Q: What does r2SCAN give for Ti2AgGa2Al3 [Pmmm]?
A: The enthalpy of formation is -0.4 eV atom⁻¹.

Task: estimate the the study of adsorption in HSE06 (starting from r²SCAN's structures) result for the (001) surface of Pt8Ge5As3Se8 [P1].
Answer: E_ads(H) from HSE06 -0.37 eV

Task: estimate the r2SCAN result for cubic Bi4Br6Ca12I3K3Se3 [Pm-3n].
Answer: mass density 4.13 g cm⁻³, energy relative to competing phases 75 meV/atom and cohesive energy (E_coh) 3.54 eV atom⁻¹

Q: What does r²SCAN+rVV10 give for the (10-1) facet of monoclinic LaO6Ta2 [C2/m]?
A: The electron work function is 2.1 eV.

Q: What does r2SCAN give for orthorhombic GeO3Tl2 [Cmce]?
A: The volume is 19 Å^3/atom.

Q: What does r²SCAN+rVV10 give for the (11-20) facet of rhombohedral Cd4Se5Zn [R3m]?
A: The surface energy γ is 0.5 J/m².

Q: What does r2SCAN give for cubic AlMg3Ni2 [Fd-3m]?
A: The volume is 16 Å^3/atom.

Q: What does r2SCAN give for the (010) surface of HfTaFeCoAs2 [Pmn21] (no spin)?
A: The surface energy γ is 2.1 J/m².

Task: estimate the r²SCAN+U result for ScMoO5 [C2/c] (remark: the magnetic order is undecided).
Answer: net magnetization 0.1 μB per atom

Task: estimate the r2SCAN result for the (100) facet of orthorhombic Mn2Ni2Sn3 [Pnma].
Answer: surface energy γ 1.0 J/m²

Task: estimate the r2SCAN result for lithium in an interstitial position in orthorhombic NbO5V [Pnma].
Answer: volume change on inserting one Li atom -7.3 Å3 and ΔM_tot of the cell on adding one Li atom 0.00 μ_B

Task: estimate the r2SCAN result for tetragonal BaCd2N4W [I-42m].
Answer: volume 16 Å^3/atom

Task: estimate the r²SCAN for the defects, against the other code's G0W0 band edges result for ilmenite sodium bismuthate.
Answer: p-type Fermi-level pinning energy relative to the G₀W₀ valence band maximum 2.23 eV and n-type Fermi-level limit below the G₀W₀ conduction band edge -1.34 eV

Task: estimate the r²SCAN+D4 result for rhombohedral Pt5Te6 [R-3m].
Answer: enthalpy of formation -0.4 eV atom⁻¹

In the lab, PbO2 (P42/mnm) shows a volume of 13.88 Å³/atom (diffraction).
Q: What does HSE06 give for beta-PbO2 [P42/mnm]?
A: The volume is 14 Å^3/atom.

Q: What does r²SCAN+rVV10 give for monoclinic Cd2Hg2Se3Te [C2]?
A: The enthalpy of formation is -0.4 eV atom⁻¹.

Task: estimate the r2SCAN result for triclinic CaO9Si4 [P-1].
Answer: incompressibility 41 GPa

Q: What does r²SCAN+rVV10 give for CCl2Nb2 MXene [P-3m1]?
A: The volume is 17 Å^3/atom.

Task: estimate the r²SCAN+rVV10 result for orthorhombic As5Mg2Sn2Tl [C222_1].
Answer: G-modulus 14 GPa and Young's modulus 37 GPa

Task: estimate the r2SCAN result for TlSbO4 [P21/c].
Answer: incompressibility 152 GPa

Q: What does r²SCAN+rVV10 give for the (20-21) facet of hexagonal PbRh [P6/mmm]?
A: The surface energy γ is 1.2 J/m².

Q: What does r²SCAN+rVV10 give for ZnInGa2As3Te [Pmn21]?
A: The Young's modulus is 88 GPa.

Q: What does HSE06 give for tetragonal Ba3O5Ti [I4/mcm]?
A: The calculated lowest direct bandgap is 4.23 eV, the calculated Eg (with SOC) is 4.21 eV, the mass density is 5.64 g cm⁻³ and the energy relative to competing phases is 4 meV/atom.

Q: What does r2SCAN give for a neutral O vacancy in NaSr15Ir8Ta8O48 [P1] (O-rich)?
A: The E_form is 3.7 eV.